DFT results

Ta2W2CN3(11-20) [#156] (7.3 Å thick film) was studied in PBEsol, where its E_surf equals 3.08 J/m2.
Within PBEsol, the (100) surface of HfVO4 [P21] (9.6 Å film) is found to have a magnetic moment of 0.17 μB/atom.
rock-salt niobium carbide [#225] was studied in MEAM (force field), where its V/N equals 11.9 A^3/atom. As measured, it has a volume of 11.16 Å³/atom (diffraction).
Within MACE-MPA-0 (machine-learned potential), a neutral I vacancy in Cs2SnI6 [Fm-3m] (36-atom cell, from the pure elements) is found to have an E_f of 0.61 eV.
ZnCdTe2 [#115] was studied in r2SCAN, where its V/N equals 31.8 A^3/atom.
Ga2Al2SiO8 [Cm] was studied in SevenNet-0 (machine-learned potential), where its V/N equals 10.3 A^3/atom.
TiV4Si3(101) [#140] (8.5 Å thick film) was studied in r2SCAN (remark: doubtful: it includes the strain energy of another functional's geometry), where its E_surf equals 2.15 J/m2.
Within r²SCAN+SOC, Li2AuF5 [#63] (remark: doubtful: it includes the strain energy of another functional's geometry) is found to have a formation enthalpy of -2.13 eV atom⁻¹.
A neutral vacant scandium site in ScInO3 [#155] (periodic cell with 40 atoms) was studied in AM05, where its theoretical widest DOS gap near the Fermi level EF equals 2.701 eV and its theoretical energy gap between occupied and unoccupied states equals 0.000 eV.
Within r2SCAN, a neutral N vacancy in In2GaAlN4 [I-4] (32-atom cell, from the pure elements) is found to have an E_f of 3.14 eV.
An ultrathin sheet of lead tetrafluoride (PbF4) [#139] (number of layers: 1) was studied in PBE+D3(BJ), where its conduction band minimum below the vacuum level equals 7.90 eV.
An ultrathin sheet of TlInI2 was studied in LDA (remark: doubtful), where its conduction band minimum below the vacuum level equals 2.87 eV.
hafnium titanate (HfTiO4) [#31] was studied in PBE (remark: doubtful: it includes the strain energy of another functional's geometry), where its formation enthalpy equals -3.22 eV atom⁻¹. In the lab, HfTiO4 (orthorhombic alpha-PbO2 type, disordered, Pbcn) shows a formation enthalpy of -2034 kJ/mol, or -3.513 eV/atom (powder, 298 K, oxide-melt solution calorimetry with tabulated oxide enthalpies).
Within r2SCAN, aluminum incorporated on the germanium sublattice (6-fold site) in Ge3Si3N8 [#44] (1 out of 6) is found to have a substitutional energy of -1.64 eV.
CuPt-ordered InAlP2(11-20) (8.0 Å thick film) was studied in PBE, where its conduction band minimum below the vacuum level equals 4.22 eV.
Gallium incorporated on the ruthenium sublattice in Sr2RuSnO6 [#87] (1 out of 4) was studied in r2SCAN (remark: doubtful: it includes the strain energy of another functional's geometry), where its substitutional energy equals -2.89 eV.
MgSn3O4 [#38] was studied in rVV10, where its theoretical bandgap equals 0.99 eV.
Within PBEsol, AuBe [P213] (remark: doubtful) is found to have an average DOS within approximately ±0.4 eV of the Fermi level of 0.208 states/eV per atom.
The (11-20) surface of FePt2Ni4 [R-3m] (4.0 Å film) was studied in PBE, where its work function Φ equals 4.76 eV.
AgCuAl2 [#47] was studied in PBE+D3(BJ), where its average DOS within approximately ±0.4 eV of the Fermi level equals 0.298 states/eV per atom.
The (11-20) surface of Ge5Si [P3m1] (8.1 Å film, hydrogen-capped) was studied in HSE06@PBE, where its conduction band minimum below the vacuum level equals 3.24 eV.
Within HSE06@PBE, SnPbAl4O8 [#6] is found to have a theoretical bandgap of 4.62 eV.
Within LDA, germanium incorporated on the silicon sublattice (10-fold site) in Ti3NiSi4 [#6] (12.5% Ge-doped) is found to have an average DOS within approximately ±0.4 eV of the Fermi level of 0.501 states/eV per atom.
Within PBE, Nb5Sb4(001) [#87] (5.4 Å thick film) is found to have an E_surf of 1.45 J/m2.
TiTaGe2Si2(100) [#5] (4.3 Å thick film) was studied in WC, where its average DOS within approximately ±0.2 eV of the Fermi level equals 0.434 states/eV per atom.
Within optB88-vdW, L12 Pt3Zn(111) (8.9 Å thick film) (remark: doubtful: it includes the strain energy of another functional's geometry) is found to have an E_surf of 1.68 J/m2.
w-boron nitride(10-10) [#186] (6.6 Å thick film) was studied in revTPSS, where its ionization energy equals 5.75 eV.
GaAl2P2As(11-20) [#156] (7.8 Å thick film) was studied in PBE, where its ionization energy equals 5.32 eV.
zinc-blende gallium phosphide(110) (5.8 Å thick film) was studied in HSE06@PBE, where its conduction band minimum below the vacuum level equals 4.72 eV. In experiments on it, the electron affinity is 3.74 eV ((110) face, photoemission ionisation energy less the band gap).
PZT 50/50 (Pb2ZrTiO6) [#99] was studied in PBEsol, where its V/N equals 13.5 A^3/atom.
epsilon-Ag3Sn(100) (7.3 Å thick film) was studied in PET-OMat-S (machine-learned potential), where its E_surf equals 0.55 J/m2.
SrCa3Mg8 [#156] was studied in PBE, where its average DOS within approximately ±0.4 eV of the Fermi level equals 0.694 states/eV per atom.